Computed values

| crystal | symmetry | functional | volume [Å³ per atom] | observed |
|---|---|---|---|---|
| B1 ScSb | - | PBEsol | 24.4 | volume = 25.14 Å³/atom (diffraction) |
| Nd8YCr7O24 | P-1 | HSE06 | 11.9 | - |
| BaWO4 | P21/c | HSE06 | 15.2 | - |
| half-Heusler ScAuSn | F-43m | r²SCAN | 23.4 | volume = 22.04 Å³/atom (diffraction) |
| La3AgSn3 | C2/m | PBEsol | 28.5 | - |
| Cr3GeN | P-421m | PBEsol | 10.8 | volume = 11.59 Å³/atom (diffraction) |
| Ag7CuMg16Al8Te32 | I-42m | HSEsol | 31.2 | - |
| Cs8AgCu16V7Se32 | P1 | r2SCAN+rVV10 | 25.8 | - |
| Re3Se4Cl | P-1 | r2SCAN+rVV10 | 22.2 | - |
| GdNi4B | P6/mmm | r²SCAN | 12.3 | - |
| Zr2Se | P63/mmc | r2SCAN+rVV10 | 21.7 | Zr2Se (Pnnm): volume = 19.91 Å³/atom (diffraction) |
| PrAgAl | Pnma | r²SCAN | 23.2 | - |